DFT results

Formula  Symmetry  System  Theory  Remark  Result  experiment
orthorhombic AuCuSn₈(010) surface  C222  11.8 Å thin film  RPBE  doubtful  electronic density of states near the Fermi level (within about 0.2 eV) 0.547 states/eV per atom  -
rhombohedral NiO₈ICl  R3  freestanding sheet, 1-layer-thick film  r²SCAN+rVV10  doubtful  CBM depth below vacuum 6.55 eV  -
FeCo2Ni2  I4/mmm  -  PET-OMat-S (machine-learned potential)  -  elastic modulus C44 89.21 GPa; isotropic Poisson ratio (VRH) 0.335; polycrystalline longitudinal sound velocity 5.490 km/s; aggregate shear-wave velocity VS 2.736 km/s; Debye temperature from elastic constants 410.9 K  -
K  Im-3m  -  WC  doubtful: the pseudopotential, basis or grid may have caused an error  volume 63.5 Å^3/atom  volume 72.23 Å³/atom (78 K, diffraction)
In4AlAs5  R3m  (11-20) surface, 4.2 Å film  GGA-PBEsol  -  CBM depth below vacuum 3.66 eV  -
PdPb2  I4/mcm  -  GGA-PBEsol  -  volume 22.9 Å^3/atom  volume 22.95 Å³/atom (diffraction)
antifluorite sodium sulfide(111) surface  Fm-3m  11.3 Å thin film  r²SCAN  -  surface energy 0.30 J m⁻²  -
CdMgS2  P3m1  neutral O interstitial, 36-atom cell, from the pure elements  r²SCAN+D4  -  formation enthalpy -0.63 eV  -
monoclinic Si₅GeN₈  Pm  substitutional C impurity at the N site (site 2 of 8), site fraction 1/16  mBJ  -  calculated electronic gap between occupied and empty levels 2.442 eV  -
monoclinic Bi₂SeS₂  Pm  -  PBE+D3(BJ)  -  mean interlayer distance 9.286 angstrom  -
hexagonal HfOs₂  P6₃/mmc  -  r²SCAN  doubtful: it includes the strain energy of another functional's geometry  formation energy from the elements -0.43 eV atom⁻¹  -
tetragonal Ru₂AlGe  P4/mmm  -  GGA-PBE  -  Debye temperature from elastic constants 458.6 K  -